Compound; Symmetry; System; expt.; Method; Result
6H-SiC; P6_3mc; +1.5% [1-100]/[11-20] shear strain; unstrained SiC (6H, P63mc): band gap 3.0 eV (300 K); DFT (r2SCAN); theoretical band-gap energy 2.26 eV
PuOs2; Fd-3m; -; volume 17.79 Å³/atom (diffraction); SevenNet-0 (machine-learned potential); V/N 17.3 Å^3/atom